Calculated properties

SevenNet-l3i5 (machine-learned potential) predicts that Al4 Cu2 Ir1 Ni1 (Pmm2, No. 25) has a V/N of 13.1 Å³ per atom.

PBEsol predicts that WPb2 (P6222) (-2% biaxial strain in the (0001) plane) has a lattice parameter a of 5.350 Å, a c lattice constant of 7.685 Å, a density ρ of 15.64 g/cm3, an avg. NN distance r<sub>NN</sub> of 2.982 Å, a shortest center-to-vertex distance in the Pb coordination polyhedron of 2.982 Å and a maximum first-shell bond length around lead of 3.749 Å.

PBEsol gives Ge4 Hf1 O16 Si2 Zr1 (C2/m, No. 12) (-2.25% biaxial strain parallel to (001)) a lattice parameter a of 8.695 Å, a cell parameter along the b axis of 5.718 Å, a c lattice constant of 10.19 Å, a density ρ of 6.303 g/cm3, an avg. NN distance r<sub>NN</sub> of 1.862 Å and a shortest center-to-vertex distance in the Ge coordination polyhedron of 1.869 Å.

r2SCAN predicts that manganese monoxide (MnO) (R-3m, No. 166) (-1.5% equibiaxial strain in (0001), other strain components zero) has a total magnetic moment per atom of 0.00 μ_B/atom.

MACE-MPA-0 (machine-learned potential) predicts that Hf1 O6 Sr2 Zr1 (P4/mbm, No. 127) has a maximum zone-centre phonon frequency ω<sub>max</sub> of the modelled cell of 775.4 cm^-1 and an energy relative to the ordered I4/m structure of 0.309 meV/atom.

HSE06@PBE predicts that Al2 La1 O6 Y1 (R32, No. 155) (-0.5% biaxial strain parallel to (0001)) has a calculated energy gap of 6.64 eV.

PET-MAD-S 1.6+D3(BJ) (machine-learned potential) predicts that PbHg5S3Se3 (Cm) (remark: without LO-TO splitting) has a highest-frequency Γ mode without LO–TO splitting of 285 cm^-1.

RPBE gives Bi1 O6 Ru1 Sr2 (Fm-3m, No. 225) (remark: not the ground state) a total magnetic moment per atom of 0.30 μ_B/atom.

LDA gives Si1 Sn1 (Fm-3m, No. 225) a D(E) averaged from about 0.2 eV below to about 0.2 eV above E<sub>F</sub> of 0.545 states/eV per atom and a Fermi-surface average of v<sub>F</sub> of 12.91 10⁵ m/s.

PBE predicts that Ge1 Ni1 Pt3 Si3 (Pm, No. 6) (+2% strain applied along the [100] axis) has a D(E) averaged from about 0.2 eV below to about 0.2 eV above E<sub>F</sub> of 0.276 states/eV per atom.

LDA predicts that Co4Pt3Pd (Pmmm) has a D(E) averaged from about 0.2 eV below to about 0.2 eV above E<sub>F</sub> of 1.187 states/eV per atom, a spin polarization P close to the Fermi level of -59.20 % and a highest spin magnetic moment among all atomic sites of 1.768 Bohr magnetons.

r2SCAN predicts that F6 Na1 Ni1 V1 (P4<sub>2</sub>nm, No. 102) has a highest spin magnetic moment among all atomic sites of 1.830 Bohr magnetons.

SevenNet-0 (machine-learned potential) predicts that As1 Ga2 P1 (R3m, No. 160) has a C<sub>44</sub> of 26.11 GPa, a ν<sub>VRH</sub> of 0.310, a theoretical Vickers hardness (H<sub>v</sub>, empirical model) of 4.299 GPa, a longitudinal sound speed in the polycrystalline material of 4.753 km/s, an aggregate shear-wave velocity V<sub>S</sub> of 2.492 km/s and a θ<sub>D</sub> from elastic constants of 295.2 K.

PET-OMAD-S (machine-learned potential) gives Pt9 Re1 (P-6m2, No. 187) (P = 3 GPa) a V/N of 14.8 Å³ per atom.

r2SCAN predicts that a two-dimensional crystal of Mo2 S1 Se3 (under an in-plane biaxial strain of +2.25%) (remark: doubtful) has a CBM depth below vacuum of 4.30 eV.

PBEsol gives a two-dimensional crystal of Nb1 S1 Se1 (+4.5% in-plane uniaxial strain perpendicular to the shortest lattice vector, other dimensions fixed) (remark: doubtful) a vacuum work function of 5.75 eV.

PBE predicts that chalcopyrite AGS (I-42d, No. 122) has an orientationally averaged effective hole mass (harmonic average) of 0.397 m₀.

PET-OMat-S (machine-learned potential) gives C3 Hf2 W1 (I4/mmm, No. 139) a V/N of 11.7 Å³ per atom.

mBJ gives Cd1 O2 Sn1 (P4mm, No. 99) an orientationally averaged effective hole mass (harmonic average) of 0.826 m₀.

PBE+D3(BJ) gives Mo1 S2 Se2 W1 (R3m, No. 160) a calculated energy gap of 0.62 eV. Experimentally, Mo1 S2 Se2 W1 (alloy, P63/mmc) has an optical gap of 1.74 eV (nanostructure, UV-Vis absorbance).

PBEsol gives Zr6CN5 (P2/m) (+3.6% uniaxial strain along [100], other dimensions held) a calculated energy gap of 0.00 eV.

LDA predicts that In1 Li2 V1 (P6<sub>3</sub>/mmc, No. 194) (P = 2 GPa) has a D(E) averaged from about 0.2 eV below to about 0.2 eV above E<sub>F</sub> of 0.887 states/eV per atom, a spin polarization P close to the Fermi level of 55.26 % and a highest spin magnetic moment among all atomic sites of 2.218 Bohr magnetons.

PET-OMat-S (machine-learned potential) gives Mo5 N6 Nb1 (C2/m, No. 12) (-3% strain applied along the [001] axis) a V/N of 10.1 Å³ per atom.

PBE0@PBE predicts that Al1 Ga1 N2 (P3m1, No. 156) has a calculated energy gap of 4.56 eV.

PET-OMat-S (machine-learned potential) predicts that TaNb2N3 (P2/m) has a formation enthalpy of -0.92 eV atom⁻¹.

PW91 gives beta-germanium(IV) nitride a m<sub>e</sub>* of 0.24 m₀.

r2SCAN gives Au1 N3 Si2 (Cmc2<sub>1</sub>, No. 36) (-1.2% biaxial strain parallel to (100)) a strain energy per atom of 3.909 meV/atom and an average of the two in-plane principal stresses (tension taken as positive) of -4.473 GPa.

PBE predicts that Ge3 O8 Si1 (C2, No. 5) (+3% strain applied along the [100] axis) has a lattice parameter a of 7.420 Å, a cell parameter along the b axis of 7.138 Å, a c lattice constant of 7.172 Å, a density ρ of 3.270 g/cm3, an avg. NN distance r<sub>NN</sub> of 1.709 Å and a shortest center-to-vertex distance in the O coordination polyhedron of 1.635 Å.

PBEsol predicts that Ga1 In1 O6 Sc2 (R3, No. 146) (-2.4% biaxial strain parallel to (0001)) has a lattice strain perpendicular to the (0001) planes of 2.413 %.

PBEsol predicts that C1 O1 Ta2 (P-6m2, No. 187) has a D(E) averaged from about 0.2 eV below to about 0.2 eV above E<sub>F</sub> of 0.042 states/eV per atom.

LDA gives copper(I) gallium oxide (CuGaO<sub>2</sub>) (Cmc2<sub>1</sub>, No. 36) (-0.8% strain applied along the [001] axis) (remark: doubtful) a D(E) averaged from about 0.2 eV below to about 0.2 eV above E<sub>F</sub> of 0.141 states/eV per atom.

PET-OMat-S (machine-learned potential) predicts that Ga4AlP4As (Imm2) (-1.6% biaxial strain in the (001) plane) has a strain energy per atom of 4.412 meV/atom and an average of the two in-plane principal stresses (tension taken as positive) of -2.096 GPa.